chalcopyrite magnesium silicon arsenide, +3.6% shear strain between [001] and [100]; SCAN; E(ε) − E(0): 4.502 meV atom⁻¹; shear stress: 1.724 GPa
BiBr6Na2Tl in No. 146; DFT (r2SCAN); mean electronic dielectric constant ε∞: 3.743; zero-frequency electronic refractive index (directional average): 1.935; optical anisotropy Δn (ne − no): 0.003
FH2K3 in No. 71; SG4; cell volume per atom: 21.1 Å3/atom
CsKSe in No. 216; hybrid DFT (HSE06); calculated VBM–CBM gap: 2.68 eV
SrS2 in Immm, on the lattice of BaS2; N12; softest optical mode frequency at q = 0 (negative if unstable): 81.05 cm⁻¹
IrLa6O12 in No. 148, +2.4% uniaxial strain along [0001], other dimensions held; r2SCANh; magnetic moment: 0.16 μB/atom
GaNbRu3Ti in No. 38, +3% uniaxial strain along [001]; hybrid DFT (HSE06); cell volume per atom: 14.6 Å3/atom
Ag2CuAl in P4mm; DFT-PBEsol; cell volume per atom: 14.8 Å3/atom
ZnSe in P3m1; DFT (r2SCAN); static k value: 9.4 [expt.: ZnSe (F-43m): static permittivity = 9.1 (clamped)]
hafnium germanate in No. 119; mBEEF; cell volume per atom: 12.1 Å3/atom [expt.: HfGeO4 (I41/a): volume = 10.34 Å³/atom (diffraction)]
Co2MoTa3 in No. 42; DFT (r2SCAN); cell volume per atom: 14.9 Å3/atom
Mo2RuRh3Si2 in I4mm; LDA (VWN); DOS near EF (about ±0.2 eV): 0.482 states/eV per atom